Simulation summary

compound; symmetry; method; result; lab value
thallium silver telluride (TlAg₄Te₄); #12; r2SCAN+rVV10; magnetization M 0.00 μB per atom; -
Mg₂In intermetallic; #141; r2SCAN; "D_calc 4.04 g/cm3; formation energy ΔEcp relative to the most competing phases 12 meV atom⁻¹; cohesive energy of the solid 2.06 eV atom⁻¹; DOS at EF 0.33 per eV per atom"; -
SrBi2Te4; R-3m; r2SCAN+rVV10; atomic volume 35.8 A^3/atom; -
NbS₂Cl₂; #12; vdW-DF-cx; ΔHf -1.18 eV atom⁻¹; -
calcium ferrite-type SrIn₂O₄; -; r2SCAN; "electron DOS mass 0.27 m0; electron effective mass in the lightest direction 0.26 m0; heaviest principal electron mass 0.30 m0; vertical energy gap from the conduction band edge to the next band up 1.93 eV; hole density-of-states effective mass 15.55 m0; hole effective mass in the lightest direction 2.70 m0"; -
LuCuSi; P63/mmc; PBEsol; ΔHf -0.68 eV atom⁻¹; -
barium hafnium oxide (Ba₃HfO₅); #25; HSE06; computed direct gap Eg^dir 4.21 eV; -
malayaite (CaSnSiO₅); -; r2SCAN with spin-orbit coupling; r2SCAN+SOC band gap 4.27 eV; -
rubidium sodium aluminum selenide (RbNaAl₂Se₄); #97; r2SCAN, of the electrons alone, at long wavelengths; "n_max − n_min 0.179; refr. index 2.155"; -
Cd5SbTe4; I-4m2; r2SCAN+rVV10; "largest local moment 0.13 Bohr magnetons; spontaneous magnetization 0.01 T; magnitude of the spin polarization at the Fermi level 0.0 %; min(E_non-FM) − EFM 11 meV per magnetic atom"; -
barium lanthanum indium telluride (BaLaInTe₃); #12; HSE06; computed VBM–CBM gap 1.29 eV; -
rubidium lead oxide (Rb₂Pb₄O₇); #2; r2SCAN; atomic volume 19.2 A^3/atom; -
ScTe; Fm-3m; r2SCAN+rVV10; atomic volume 25.1 A^3/atom; ScTe (P63/mmc): volume 24.71 Å³/atom (293 K, diffraction)
strontium silver telluride (Sr₂Ag₂Te); #164; r2SCAN+rVV10; "D_calc 5.64 g/cm3; formation energy ΔEcp relative to the most competing phases 34 meV atom⁻¹; cohesive energy of the solid 3.49 eV atom⁻¹; DOS at EF 0.25 per eV per atom"; -
bismuth niobium oxide (BiNbO₄); #88; HSE06; atomic volume 13.3 A^3/atom; BiNbO4 (P-1): volume 13.55 Å³/atom (diffraction)
cubic Na₃SbSe₄; #217; a fit to the RPA's screening (on r2SCAN's bands); inverse screening length μ 1.14 Å⁻¹; -
Ca₃Ni₂BN₄; #115; r2SCAN; magnetization M 0.00 μB per atom; -
scandium gallium oxide (Sc₃Ga₅O₁₂); #230; r2SCAN; "electronic contribution to the dielectric constant 4.18; frequency of the lowest-lying optic mode at the zone centre 86 cm^-1; top of the phonon spectrum at Γ with the LO–TO correction applied 795 cm^-1; mean polar phonon frequency 166 cm^-1"; -
radium gallium nitride (Ra₃Ga₂N₄); #52; r2SCAN; "electronic contribution to the dielectric constant 6.61; frequency of the lowest-lying optic mode at the zone centre 22 cm^-1; top of the phonon spectrum at Γ with the LO–TO correction applied 598 cm^-1"; -
BiBrF₂; #59; vdW-DF-cx; magnetization M 0.00 μB per atom; -
Cs3OCl; P63/mmc; r2SCAN+rVV10; "D_calc 4.32 g/cm3; formation energy ΔEcp relative to the most competing phases 18 meV atom⁻¹; cohesive energy of the solid 2.95 eV atom⁻¹"; -
CsRbBr6; R-3m; HSE06; computed VBM–CBM gap 3.11 eV; -
TiV2C; I4/mmm; PBE; "D_calc 5.40 g/cm3; formation energy ΔEcp relative to the most competing phases 81 meV atom⁻¹; cohesive energy of the solid 6.34 eV atom⁻¹; DOS at EF 1.08 per eV per atom"; -
lithium copper oxide (LiCuO₂); #12; an optimally tuned hybrid with spin-orbit coupling; computed VBM–CBM gap 2.21 eV; -
calcium bismuth bromide (Ca₃BiBr₃); #221; r2SCAN+rVV10; "electron DOS mass 1.28 m0; electron effective mass in the lightest direction 0.53 m0; heaviest principal electron mass 0.53 m0; vertical energy gap from the conduction band edge to the next band up 0.00 eV; hole density-of-states effective mass 0.91 m0; hole effective mass in the lightest direction 0.47 m0"; -
thallium mercury tin sulfide (Tl₂HgSnS₄); #121; r2SCAN+rVV10; me* 0.58 m0; -
Cd3BeTe4; P-43m; r2SCAN; ΔHf -0.51 eV atom⁻¹; -
NaHTeO₃; #2; HSE06; atomic volume 15.6 A^3/atom; -
rubidium silver telluride (RbAgTe); #129; HSE06+D3; atomic volume 30.3 A^3/atom; -
nickel beryllium hydride (Ni₃BeH); #123; phonons alone in r2SCAN, at 300 K; electron mean free path λ at 300 K (r2SCAN) 15.3 nm; -
sodium thallium aluminum telluride (NaTlAl₂Te₄); #97; r2SCAN+rVV10; magnetization M 0.00 μB per atom; -
KH₂SI; #51; r2SCAN+rVV10; ΔHf -0.75 eV atom⁻¹; -